Calculated properties

IrPdSi2 (Pmn21); r²SCAN; V/N 15 A^3/atom
alpha-RhBi₂; r²SCAN; length of lattice vector a 6.955 Å; unit cell dimension b 6.867 Å; c lattice constant 7.009 Å; crystallographic density Dx 11.60 g/cm³; average nearest-neighbor distance 2.717 Å; lattice parameter β (conventional cell) 117.0 deg; vs measured: a = 6.921, b = 6.795, c = 6.961 Å (on the paper's own axes), density = 11.86 g/cm³ (arsenopyrite, 298 K)
TaW₂Mo (P2/m, no. 10), +2% [010] uniaxial strain; EAM (force field); V/N 16 A^3/atom
sodium tellurite (Na₂TeO₃) (Pma2, no. 28); r²SCAN+rVV10; theoretical Eg 2.7 eV
Ga₂TeSe, 2D form; GGA-PBE (remark: doubtful); ionization potential (IP) 5.6 eV
YSc2AlN4 (P4mm); GGA-PBE (remark: without LO-TO splitting); highest optical phonon frequency at Γ 656 cm^-1
Co₆PtNi (P6̄m2, no. 187), +2% [112̄0] uniaxial strain; WC; theoretical Eg 0.0 eV
Ti₃W₃Al₂C₄ (P3̄m1, no. 164), -2.25% equibiaxial strain in (101̄0); optB88-vdW; theoretical Eg 0.0 eV